Calculated properties

[DFT-PBEsol] HfSSe in R3m, rhombohedral, 2D sheet, 2 layers: computed energy band gap = 0.53 eV
[DFT-PBEsol] ordered Sn0.5Si0.5O2 in Cmmm, orthorhombic, (010) surface, 9.7 Å film: computed energy band gap = 1.31 eV
[DFT-r2SCAN] Ni2AuIn2 in P3m1, trigonal, (11-20) surface, 6.4 Å film: computed energy band gap = 0.00 eV
[r²SCAN+D3(BJ)] Sb2S3 in R-3m, sheet, 1 layer: computed energy band gap = 0.97 eV [observed: bulk Sb2S3 (Pnma): band gap 1.68 eV]
[DFT-HSE06] cubic KBH4 in F-43m, (001) surface, 10.0 Å film: computed energy band gap = 6.89 eV
[DFT-HSE06] CsPt2Se3 in R-3m, rhombohedral: computed energy band gap = 1.76 eV
[r²SCAN+D4] LiF: computed energy band gap = 10.40 eV [observed: band gap 14.2 eV (bulk)]
[DFT (LDA)] Ru, (10-10) surface, 7.1 Å film: computed energy band gap = 0.00 eV [observed: bulk Ru (P63/mmc): band gap 0 eV (a metal, no gap)]
[GLLB-SC] cubic BN, (110) surface, 5.1 Å film: computed energy band gap = 5.08 eV [observed: bulk BN (zincblende, F-43m): band gap 6.4 eV (300 K)]
[DFT-PBEsol] ordered Cd0.75Hg0.25Te in Cm, monoclinic, (010) surface, 9.2 Å film: computed energy band gap = 1.36 eV [observed: Cd0.75Hg0.25Te (alloy, F-43m): optical gap 1.15 eV (film, electrodeposited as x = 0.72, annealed at 300 C with Hg loss, optical absorption)]
[GW (G0W0@PBE)] ordered Na0.75Li0.25H in Pm-3m, cubic: computed energy band gap = 5.71 eV
[DFT-PBEsol] beta-Si3N4: computed energy band gap = 4.17 eV [observed: Si3N4 (amorphous): band gap 5.0 eV (approximate value)]
[DFT-PBEsol] BaCdPF in P4/nmm, tetragonal: computed energy band gap = 1.05 eV
[DFT (LDA)] ordered Hf0.5Ti0.5Se2 in C2/m, monoclinic, 2D sheet, 2 layers: computed energy band gap = 0.00 eV
[PBE0@PBE] wurtzite CdTe in P63mc, (10-10) surface, 16.1 Å film: computed energy band gap = 2.38 eV [observed: CdTe (P63mc): band gap 1.47 eV (film, UV-Vis absorption)]
[HSE06@PBE] tetragonal HfO2: computed energy band gap = 6.55 eV [observed: HfO2 (phase not stated): band gap 5.9 eV]